First-principles data

crystal & space group & system & experimental value & functional & atomic volume [Å³/atom] \\
\hline
orthorhombic Sm3Tl5 & Cmcm, orthorhombic & - & - & PBE & 28 \\
cubic EuIn & Pm-3m, cubic & - & - & PBE & 31 \\
triclinic (PHClF)(PClF2) & P1, triclinic & - & - & r²SCAN+D4 & 20 \\
triclinic Ga3Te4I2Br9 & P1, triclinic & - & - & r²SCAN+rVV10 & 38 \\
monoclinic NaAgCO3 & C2/m, monoclinic & - & - & r2SCAN & 12 \\
monoclinic WS3 & P21/m, monoclinic & - & - & r²SCAN+rVV10 & 20 \\
CuCoSCl & I212121 & - & - & r2SCAN & 19 \\
cubic CaSm3N & Pm-3m, cubic & - & - & r2SCAN & 27 \\
GeICl & P3m1 & - & - & r²SCAN+D4 & 31 \\
BaMnCoP2 & P4/nmm & - & - & r2SCAN & 19 \\
monoclinic LuCuS2 & P21/c, monoclinic & - & LuCuS2 (Pnma): volume = 20.06 Å³/atom (diffraction) & r2SCAN & 18 \\
SrPdSi3 & I4mm & - & - & r²SCANh & 18 \\
tetragonal LaFe4Al8 & I4/mmm, tetragonal & - & - & r2SCAN & 15 \\
La2MnAlO6 & Pmc21 & - & - & r²SCAN+U & 12 \\
Th3P4-type Ti3N4 & I-43d, cubic & - & - & PBE & 9 \\
LaAcCl6 & P-6 & - & - & r²SCAN+rVV10 & 27 \\
orthorhombic BeMn2O4 & Pnma, orthorhombic & - & - & r²SCAN+U & 10 \\
MnP-type VAs & Pnma & no spin & - & r2SCAN & 15 \\
rhombohedral Hf2SiTe2 & R-3m, rhombohedral & - & - & r2SCAN & 26 \\
orthorhombic ReBeB & Pnma, orthorhombic & - & - & r2SCAN & 9 \\
tetragonal TlAgI2 & I4/mcm, tetragonal & - & volume = 33.30 Å³/atom (diffraction) & r2SCAN & 34 \\
ZrO2 & P42/m & - & ZrO2 (P21/c): volume = 11.74 Å³/atom (diffraction) & PBE & 20 \\
monoclinic Li2FeO3 & Cc, monoclinic & - & - & r²SCAN+U & 8 \\
Li2TiO3 & Imm2 & - & Li2TiO3 (C2/c): volume = 8.86 Å³/atom (diffraction) & r2SCAN & 9 \\